With r²SCAN+rVV10, we obtain for Al$_{2}$Br$_{3}$Cl$_{3}$ in P31m a ΔH$_{f}$ of -1.53 eV atom⁻¹.

With r²SCAN+D4, we obtain for SbCl3 in P63/mmc a smallest energy separation to the next band among states near the valence band maximum of 0.08 eV, a smallest principal effective mass of holes of 0.48 m_e, a hole effective mass in the heaviest direction of 5.83 m_e, a splitting between the top two valence bands at the VBM of 0.33 eV and a limited electron density-of-states effective mass of 2.01 m_e.

With r²SCAN+rVV10, we obtain for K2NaAlAs2 in Ibam a cell volume per atom of 26.6 Å3/atom.

With r2SCAN, we obtain for Ca$_{2}$Tl$_{5}$Bi in I4/mmm a net magnetic moment μ of 0.00 Bohr magnetons per atom.

Calculations on Na$_{2}$Be(N$_{3}$)N in Aea2 with r2SCAN yield a net magnetic moment μ of 0.00 Bohr magnetons per atom.

With PBEsol, at 300 K with vibrations, we obtain for rock-salt NdSe in Fm-3m a vibrationally corrected PBEsol equilibrium volume at 300 K of 25.88 Å3/atom. In experiments on NdSe (Fm-3m), the volume is 25.40 Å³/atom (diffraction).

With r2SCAN, we obtain for ScRuB2 in Pnma a net magnetic moment μ of 0.00 Bohr magnetons per atom.

Calculations on AgBr in P4/nmm with HSE06+D3 yield a net magnetic moment μ of 0.00 Bohr magnetons per atom.